Calculated properties

hafnium oxide (P4$_{2}$/nmc) by HSE06@PBE -> computed E$_{g}$ (direct) 6.531 eV [measured: HfO2 (monoclinic, P21/c): smallest direct gap 5.61 eV (powder, 300 K, diffuse reflectance)]
germanium-I, (111) surface, H-terminated 13.1 Å slab by PBEsol -> E$_{vac}$ − E$_{CBM}$ 4.03 eV
PbCdTe$_{2}$ (R$\bar{3}$m), iodine-for-tellurium substitution, on 1 of 14 sublattice sites by PET-OMat-S (machine-learned potential) -> substitution energy -0.50 eV
ordered Hf$_{0.25}$Zr$_{0.75}$O$_{2}$ (Pmm2), neutral vacant oxygen site (site 4 of 6), 24 atoms/cell by HSE06@PBE -> computed largest gap near E$_{F}$ 3.499 eV, computed ε(lowest unoccupied) − ε(highest occupied) 1.850 eV
2H-gallium(II) sulfide, two-dimensional (2D) nanosheet, 2-layer by PBE+D3(BJ) -> average electron effective mass 0.52 mₑ
zincblende indium nitride, (110) surface, slab thickness = 8.8 Å by r2SCAN -> computed E$_{g}$ (direct) 0.650 eV [measured: bulk InN (zincblende, F-43m): band gap 0.61 eV (direct)]
BaCa$_{2}$PbO (P4/mmm) by PBEsol -> theoretical density 5.620 g/cm^3, average distance from each atom to its closest neighbor 2.718 Å, a 4.956 Å, lattice parameter c 5.300 Å, average distance between Ba and its 2 nearest neighbours 2.650 Å, average distance between Ca and its 2 nearest neighbours 2.478 Å
ordered Hf$_{0.5}$Zr$_{0.5}$STe$_{0.5}$Se$_{0.5}$ (Pm) by PBE+D3(BJ) -> a 6.422 Å, b 3.712 Å, lattice parameter c 12.46 Å